{"formula": "Ta2NiPdAl2", "sg": "C2/m", "xc": "DFT-PBEsol", "incompressibility [GPa]": 202}
{"formula": "LuNbS2O2", "sg": "C2", "xc": "optB86b-vdW", "remark": "doubtful: it includes the strain energy of another functional's geometry", "heat of formation [eV per atom]": -2.27}
{"formula": "Cs4Cu2AuAg", "sg": "Pmm2", "xc": "DFT-r2SCAN", "density [g/cc]": 4.936, "nearest-neighbor distance averaged over all atoms [Å]": 2.996, "a [Å]": 4.950, "lattice parameter b [Å]": 5.552, "unit cell dimension c [Å]": 11.79, "average distance between Au and its 2 nearest neighbours [Å]": 2.522}
{"formula": "Nb3B4", "sg": "Immm", "case": "shear strain of +4.5% between the [010] and [001] directions", "xc": "DFT-HSE06", "calculated energy gap [eV]": 0.00, "experiment": "unstrained Nb3B4 (Immm): band gap 0 eV (metallic, no gap)"}
{"formula": "Li2MgHgF6", "sg": "R3", "case": "uniaxially strained by +2% along [0001]", "xc": "DFT-PBEsol", "static dielectric constant ε0": 9.7}
{"formula": "ZrNi2Si2", "sg": "I4/mmm", "case": "uniaxially strained by +0.75% along [001]", "xc": "DFT-r2SCAN", "ab-plane electron-phonon resistivity at 300 K [uOhm cm]": 16.11, "phonon-induced electrical resistivity in the c direction at 300 K [uOhm cm]": 8.677, "electron-phonon coupling strength λ": 0.294, "mean free path of electrons at 300 K [nm]": 8.567}
{"formula": "Hf2TaWC4", "sg": "I4/mmm", "xc": "DFT (LDA)", "D(E) averaged from about 0.2 eV below to about 0.2 eV above EF [states/eV per atom]": 0.286}
{"formula": "RbSbTe2", "sg": "R-3m", "xc": "DFT-PBEsol", "remark": "without LO-TO splitting", "ω_max(Γ) [1/cm]": 154}
{"formula": "CaMn2Sb2", "sg": "P21/m", "xc": "PET-OMat-S (machine-learned potential)", "remark": "doubtful: it relaxed to a cell whose proportions differ from the given one's by over 8%", "incompressibility [GPa]": 42, "experiment": "CaMn2Sb2 (P-3m1): bulk modulus 42 GPa (single crystal, single-crystal XRD in a diamond anvil cell below 5.4 GPa)"}
{"formula": "Ca3SeTe2", "sg": "Immm", "xc": "PET-MAD-S 1.6 (machine-learned potential)", "polycrystalline shear modulus in the Voigt-Reuss-Hill approximation [GPa]": 28.41, "Hill-averaged Young's modulus [GPa]": 69.76, "VRH Poisson's ratio": 0.228, "longitudinal wave speed cL in a polycrystal [km/s]": 4.413, "S-wave velocity of the polycrystalline material [km/s]": 2.620, "elastic Debye temperature θD [K]": 276.8}
{"formula": "NbAs2", "sg": "C2/m", "case": "-3% biaxial strain in the (100) plane", "xc": "DFT-r2SCAN", "a [Å]": 9.408, "lattice parameter b [Å]": 3.316, "unit cell dimension c [Å]": 7.604, "density [g/cc]": 7.705, "nearest-neighbor distance averaged over all atoms [Å]": 2.587, "shortest As–neighbor distance in the first coordination shell [Å]": 2.443, "experiment": "NbAs2 (C2/m): a = 9.356, b = 3.383, c = 7.797 Å (powder X-ray diffraction, on the paper's own axes); unstrained NbAs2 (monoclinic, C2/m): density 7.41 g/cm³"}
{"formula": "Zr2VC3", "sg": "P-3m1", "xc": "PET-OMAD-S (machine-learned potential)", "incompressibility [GPa]": 244}
{"formula": "A15 Nb3Au", "case": "+3% (111) biaxial strain", "xc": "HISS", "D(E) averaged from about 0.2 eV below to about 0.2 eV above EF [states/eV per atom]": 1.069, "strain energy per atom [meV/atom]": 22.74, "average in-plane stress (σxx + σyy)/2 (tensile > 0) [GPa]": 7.064}
{"formula": "zinc-blende BP", "sg": "F-43m", "case": "+4.5% shear strain between [001] and [110]", "xc": "PET-OMat-S (machine-learned potential)", "κl,avg (300 K) [W m⁻¹ K⁻¹]": 407.9, "isotopically pure lattice thermal conductivity κ_pure at 300 K, averaged over x, y and z [W m⁻¹ K⁻¹]": 458.0, "experiment": "unstrained BP (zincblende, F-43m): thermal conductivity 4.6 W/(cm K), or 460 W/(m K)"}
{"formula": "TiSe2Br2", "sg": "C2/m", "xc": "PET-OMAD-S+D3(BJ) (machine-learned potential)", "average volume per atom [Å³/atom]": 22.5}
{"formula": "AgSn", "sg": "Pmma", "xc": "SCAN", "D(E) averaged from about 0.2 eV below to about 0.2 eV above EF [states/eV per atom]": 0.300, "average electron speed at the Fermi level [10⁵ m/s]": 11.37}
{"formula": "Ga2SeS", "sg": "P1", "xc": "PET-OMat-S+D3(BJ) (machine-learned potential)", "average volume per atom [Å³/atom]": 23.1}
{"formula": "Cs2SrF4", "sg": "I4/mmm", "xc": "rev-vdW-DF2", "remark": "doubtful", "directionally averaged hole effective mass (harmonic mean) [mₑ]": 4.717}
{"formula": "skippenite (Bi2Se2Te)", "sg": "R-3m", "xc": "r²SCAN+D4", "calculated energy gap [eV]": 1.03, "experiment": "Bi2Se2Te (alloy, R-3m): band gap 0.25 eV (ARPES at 10-80 K)"}
{"formula": "famatinite Cu3SbS4", "sg": "I-42m", "xc": "DFT-HSE06", "remark": "doubtful: it includes the strain energy of another functional's geometry", "heat of formation [eV per atom]": -0.30, "experiment": "formation enthalpy -248 kJ/mol (powder, 298 K, EMF)"}
{"formula": "Li3BaSr2P3", "sg": "R32", "xc": "PET-OMat-S+D3(BJ) (machine-learned potential)", "polycrystalline shear modulus in the Voigt-Reuss-Hill approximation [GPa]": 28.18, "Hill-averaged Young's modulus [GPa]": 69.49, "frequency of the highest optical mode at Γ in the computed cell [1/cm]": 432.0, "LiSrP–LiBaP mixing energy (P-6m2 endmembers as reference) [meV/atom]": 6.987, "VRH Poisson's ratio": 0.233, "longitudinal wave speed cL in a polycrystal [km/s]": 4.814}
{"formula": "Mg4GaSn", "sg": "P4/mmm", "xc": "DFT-r2SCAN", "heat of formation [eV per atom]": -0.18}
{"formula": "Pb4SSe2Te", "sg": "R3m", "xc": "PBE0", "calculated energy gap [eV]": 1.46}
{"formula": "RaMgBiH", "sg": "P3m1", "xc": "DFT-PBEsol", "lowest optical phonon frequency at Γ (imaginary shown as negative) [1/cm]": 67.58, "mean high-frequency relative permittivity": 10.46, "long-wavelength refractive index n∞ averaged over polarisation directions": 3.234}